Calculated properties

With Stillinger-Weber (force field), we obtain for monoclinic Zn4S2SeTe [Cm, monoclinic] a Hill-averaged shear modulus GH of 34.73 GPa and a Young's modulus (Voigt–Reuss–Hill average) of 91.66 GPa.

Calculations on orthorhombic InGaN2 [Pmn2_1, orthorhombic] with GFN1-xTB (tight binding) yield a Hill-averaged shear modulus GH of 38.11 GPa, a Young's modulus (Voigt–Reuss–Hill average) of 99.72 GPa, a Poisson's ratio νH in the Hill approximation of 0.308, a Vickers hardness (empirical model) of 5.755 GPa, a polycrystalline P-wave velocity of 4.819 km/s and a polycrystalline transverse sound velocity of 2.537 km/s.

With PET-OMat-S+D3(BJ) (machine-learned potential), we obtain for monoclinic BiInSe3 [C2/m, monoclinic] a Hill-averaged shear modulus GH of 17.99 GPa and a Young's modulus (Voigt–Reuss–Hill average) of 46.32 GPa.

With SevenNet-l3i5 (machine-learned potential), we obtain for MgCd2Zn2HgO6 [Cm] a Hill-averaged shear modulus GH of 24.95 GPa, a Young's modulus (Voigt–Reuss–Hill average) of 69.20 GPa, a frequency of the highest optical mode at Γ in the computed cell of 506.3 1/cm, an energy of mixing ΔE_mix (reference states: MgCd2Zn3O6 and MgCd2Hg3O6, both in space group Cm) of 2.422 meV/atom, a Poisson's ratio νH in the Hill approximation of 0.387 and a polycrystalline P-wave velocity of 4.616 km/s.

With MACE-MPA-0 (machine-learned potential), we obtain for tetragonal Ag2AlGaTe4 [I-4, tetragonal] a Hill-averaged shear modulus GH of 14.63 GPa, a Young's modulus (Voigt–Reuss–Hill average) of 38.93 GPa and a frequency of the highest optical mode at Γ in the computed cell of 273.3 1/cm.

With SevenNet-l3i5+D3(BJ) (machine-learned potential), we obtain for rhombohedral InGaAl2O6 [R3, rhombohedral] a Hill-averaged shear modulus GH of 96.99 GPa, a Young's modulus (Voigt–Reuss–Hill average) of 251.1 GPa, a frequency of the highest optical mode at Γ in the computed cell of 689.5 1/cm, an energy of mixing ΔE_mix (reference states: InAlO3 and GaAlO3, both in space group R32) of 5.187 meV/atom, a Poisson's ratio νH in the Hill approximation of 0.294 and a polycrystalline P-wave velocity of 7.710 km/s.

With MACE-MPA-0 (machine-learned potential), we obtain for MgSiO3 [R32] a Hill-averaged shear modulus GH of 117.1 GPa, a Young's modulus (Voigt–Reuss–Hill average) of 295.2 GPa, an elastic stiffness coefficient c11 of 355.7 GPa, an elastic stiffness coefficient c12 of 151.5 GPa, an elastic stiffness coefficient c13 of 101.6 GPa and an elastic stiffness coefficient c33 of 426.0 GPa. Experiment gives MgSiO3 (perovskite, Pnma) a shear modulus of 175 GPa (298 K). Experiment gives MgSiO3 (phase not stated) a Young's modulus of 90 GPa (ceramic).

With PET-OMat-S (machine-learned potential), we obtain for WMoAl10 [P312] a Hill-averaged shear modulus GH of 100.8 GPa, a Young's modulus (Voigt–Reuss–Hill average) of 244.8 GPa, an elastic stiffness coefficient c11 of 258.3 GPa, an elastic stiffness coefficient c12 of 73.98 GPa, an elastic stiffness coefficient c13 of 81.65 GPa and an elastic stiffness coefficient c33 of 296.6 GPa.

With PET-MAD-S 1.6 (machine-learned potential), we obtain for Al5P3As2 [Imm2] a Hill-averaged shear modulus GH of 44.43 GPa, a Young's modulus (Voigt–Reuss–Hill average) of 111.1 GPa, a Poisson's ratio νH in the Hill approximation of 0.250, a Vickers hardness (empirical model) of 6.710 GPa, a polycrystalline P-wave velocity of 6.751 km/s and a polycrystalline transverse sound velocity of 3.898 km/s.

With PBEsol, we obtain for monoclinic In2AlGaSb4 [Pm, monoclinic] (remark: doubtful) a Hill-averaged shear modulus GH of 22.96 GPa, a Young's modulus (Voigt–Reuss–Hill average) of 59.15 GPa, a Poisson's ratio νH in the Hill approximation of 0.288, a Vickers hardness (empirical model) of 3.467 GPa, a polycrystalline P-wave velocity of 3.805 km/s and a polycrystalline transverse sound velocity of 2.076 km/s.

Calculations on monoclinic In5Ga2AlP8 [Pm, monoclinic] with PET-OMAD-S (machine-learned potential) yield a Hill-averaged shear modulus GH of 33.09 GPa and a Young's modulus (Voigt–Reuss–Hill average) of 85.65 GPa.

With LDA, we obtain for rhombohedral Ga2S3 (gallium(III) sulfide) [R-3c, rhombohedral] a Hill-averaged shear modulus GH of 33.93 GPa, a Young's modulus (Voigt–Reuss–Hill average) of 91.60 GPa, an elastic stiffness coefficient c11 of 166.3 GPa, an elastic stiffness coefficient c12 of 89.62 GPa, an elastic stiffness coefficient c13 of 59.28 GPa and an elastic stiffness coefficient c33 of 168.4 GPa.

Calculations on monoclinic K4AgAuBi2 [C2/m, monoclinic] with MACE-MPA-0 (machine-learned potential) yield a Hill-averaged shear modulus GH of 8.40 GPa, a Young's modulus (Voigt–Reuss–Hill average) of 21.80 GPa, a frequency of the highest optical mode at Γ in the computed cell of 158.8 1/cm, an energy of mixing ΔE_mix (reference states: K2AgBi and K2AuBi, both in space group Cmcm) of 1.767 meV/atom, a Poisson's ratio νH in the Hill approximation of 0.298 and a polycrystalline P-wave velocity of 2.412 km/s.

Calculations on rhombohedral CoPt3Pd8Ni4 [R3m, rhombohedral] with MACE-MPA-0 (machine-learned potential) yield a Hill-averaged shear modulus GH of 63.14 GPa, a Young's modulus (Voigt–Reuss–Hill average) of 169.9 GPa, an elastic stiffness coefficient c11 of 299.6 GPa, an elastic stiffness coefficient c12 of 142.6 GPa, an elastic stiffness coefficient c13 of 119.9 GPa and an elastic stiffness coefficient c33 of 291.4 GPa.

With PET-OMat-S (machine-learned potential), we obtain for Mn2ZnAl [P4/mmm] a Hill-averaged shear modulus GH of 82.25 GPa, a Young's modulus (Voigt–Reuss–Hill average) of 194.9 GPa, an elastic stiffness coefficient c11 of 218.3 GPa, an elastic stiffness coefficient c12 of 39.79 GPa, an elastic stiffness coefficient c13 of 65.17 GPa and an elastic stiffness coefficient c33 of 155.1 GPa.

With PET-OMAD-S (machine-learned potential), we obtain for tetragonal SiGe3 [P-4m2, tetragonal] a Hill-averaged shear modulus GH of 42.74 GPa, a Young's modulus (Voigt–Reuss–Hill average) of 106.5 GPa, a ΔE_mix vs. Fd-3m Si and Fd-3m Ge of 9.110 meV/atom, a Poisson's ratio νH in the Hill approximation of 0.246, a polycrystalline P-wave velocity of 5.227 km/s and a polycrystalline transverse sound velocity of 3.032 km/s.

Calculations on cubic barium zirconate [Pm-3m, cubic] with PET-OMAD-S (machine-learned potential) yield a Hill-averaged shear modulus GH of 92.62 GPa, a Young's modulus (Voigt–Reuss–Hill average) of 231.1 GPa, an elastic stiffness coefficient c11 of 304.1 GPa, an elastic stiffness coefficient c12 of 77.07 GPa, an elastic stiffness coefficient c44 of 80.83 GPa and a Poisson's ratio νH in the Hill approximation of 0.248. Measurements on BaZrO3 (Pm-3m) find a shear modulus of 103 GPa (cubic perovskite), a Young's modulus of 240.5 GPa (polycrystal, 96% dense, 298 K) and a Poisson's ratio of 0.31.

Calculations on In4AsN3 [P-43m] with r2SCAN+rVV10 yield a Hill-averaged shear modulus GH of 39.41 GPa, a Young's modulus (Voigt–Reuss–Hill average) of 105.6 GPa, an elastic stiffness coefficient c11 of 142.8 GPa, an elastic stiffness coefficient c12 of 93.10 GPa, an elastic stiffness coefficient c44 of 53.70 GPa and a Poisson's ratio νH in the Hill approximation of 0.340.

With PET-OMat-S (machine-learned potential), we obtain for orthorhombic Fe3Co [Immm, orthorhombic] a Hill-averaged shear modulus GH of 88.41 GPa, a Young's modulus (Voigt–Reuss–Hill average) of 224.6 GPa, a Poisson's ratio νH in the Hill approximation of 0.270, a polycrystalline P-wave velocity of 5.870 km/s, a polycrystalline transverse sound velocity of 3.293 km/s and an elastic Debye temperature θD of 482.9 K.

With SevenNet-0 (machine-learned potential), we obtain for tetragonal Ca6SnGeO2 [P4/mmm, tetragonal] a Hill-averaged shear modulus GH of 31.01 GPa, a Young's modulus (Voigt–Reuss–Hill average) of 78.51 GPa, an elastic stiffness coefficient c11 of 101.2 GPa, an elastic stiffness coefficient c12 of 29.79 GPa, an elastic stiffness coefficient c13 of 36.65 GPa and an elastic stiffness coefficient c33 of 94.41 GPa.

With MACE-MPA-0 (machine-learned potential), we obtain for orthorhombic HfTi3NbN5 [Imm2, orthorhombic] a Hill-averaged shear modulus GH of 127.6 GPa, a Young's modulus (Voigt–Reuss–Hill average) of 328.4 GPa, a Poisson's ratio νH in the Hill approximation of 0.287, a polycrystalline P-wave velocity of 7.400 km/s, a polycrystalline transverse sound velocity of 4.047 km/s and an elastic Debye temperature θD of 616.8 K.

Calculations on monoclinic Sc2TaNbO8 [P2, monoclinic] with SevenNet-0 (machine-learned potential) yield a Hill-averaged shear modulus GH of 60.69 GPa, a Young's modulus (Voigt–Reuss–Hill average) of 162.2 GPa, a frequency of the highest optical mode at Γ in the computed cell of 781.6 1/cm, a Poisson's ratio νH in the Hill approximation of 0.336, a polycrystalline P-wave velocity of 6.596 km/s and a polycrystalline transverse sound velocity of 3.277 km/s.

Calculations on trigonal Cd6SeS5 [P31m, trigonal] with PET-OMAD-S (machine-learned potential) yield a Hill-averaged shear modulus GH of 16.13 GPa, a Young's modulus (Voigt–Reuss–Hill average) of 44.35 GPa, a frequency of the highest optical mode at Γ in the computed cell of 291.2 1/cm, an energy of mixing ΔE_mix (reference states: CdSe and CdS, both in space group P63mc) of 1.685 meV/atom, a Poisson's ratio νH in the Hill approximation of 0.374 and a polycrystalline P-wave velocity of 4.009 km/s.

Calculations on monoclinic Ga5AlN4P2 [Cm, monoclinic] with PBE yield a Hill-averaged shear modulus GH of 72.41 GPa, a Young's modulus (Voigt–Reuss–Hill average) of 181.4 GPa, a Poisson's ratio νH in the Hill approximation of 0.253 and a Vickers hardness (empirical model) of 10.93 GPa.